cubic CuLaZn2 (F-43m) by PBEsol => volume per atom 19 Å³/atom
tetragonal La2MgNZn (P4/mmm), P = 3 GPa by HISS => volume per atom 22 Å³/atom
tetragonal LiPt2Y (I4/mmm) by LDA => volume per atom 17 Å³/atom
monoclinic HfSe2SnTe2 (C2/m), +1% isotropic strain within the (100) plane by r2SCAN+D3(BJ) (remark: doubtful: it relaxed to a cell whose proportions differ from the given one's by over 8%) => volume per atom 30 Å³/atom
tetragonal BeMg3Te4 (I-42m) by MACE-MPA-0 (machine-learned potential) => volume per atom 31 Å³/atom
monoclinic N2SbSe2 (C2/m) by SCAN+rVV10 => volume per atom 25 Å³/atom
cubic rhenium trioxide (Pm-3m), under uniaxial strain of +1.5% in the [111] direction by r2SCAN+D3(BJ)-ATM => volume per atom 13 Å³/atom; vs experiment: unstrained ReO3 (Pm-3m): volume = 13.02 Å³/atom (diffraction)
HfScPdAu3 (Imm2) by PBEsol => volume per atom 17 Å³/atom
tetragonal BiMg2Na2P (P4mm) by r2SCAN+D4 => volume per atom 25 Å³/atom
hexagonal ordered Y2In0.5Al0.5 (P-6m2) by HSE12 => volume per atom 28 Å³/atom
MgAs2 (I4122) by PBEsol => volume per atom 24 Å³/atom
trigonal CHfInNb (P-3m1) by optB88-vdW => volume per atom 17 Å³/atom
cubic KSbSr (F-43m) by r2SCAN => volume per atom 43 Å³/atom
tetragonal AuIn2Ni (P4/mmm), P = 10 GPa by r2SCAN-L => volume per atom 17 Å³/atom
cubic AuGeLi2 (F-43m) by optB86b-vdW => volume per atom 15 Å³/atom; vs experiment: volume = 14.68 Å³/atom (diffraction)
Ti4Cr (I4/m), -1.5% biaxial strain in the (001) plane by r2SCAN => volume per atom 16 Å³/atom
hexagonal MgRh5 (P-62m), +2% isotropic strain within the (0001) plane by LDA => volume per atom 14 Å³/atom
hexagonal BrHIY (P63mc), under uniaxial strain of -2% in the [0001] direction by rVV10 => volume per atom 24 Å³/atom
YZr2Al (P4/mmm) by optPBE-vdW => volume per atom 23 Å³/atom
orthorhombic AgCu4Pt4Ti (Pmmm), -4.5% isotropic strain within the (100) plane by CHGNet 0.3.0 (machine-learned potential) => volume per atom 14 Å³/atom
trigonal LiSe2Zr (P-3m1), under uniaxial strain of +0.75% in the [0001] direction by r2SCAN => volume per atom 20 Å³/atom
tetragonal AsGeRu2Sr (I4mm), +2% isotropic strain within the (001) plane by LDA => volume per atom 19 Å³/atom
rhombohedral ordered Mg0.4Cd0.6S (R-3m) by HSE06 => volume per atom 19 Å³/atom
rhombohedral AlHKSb (R3m), -1% isotropic strain within the (0001) plane by r2SCAN => volume per atom 26 Å³/atom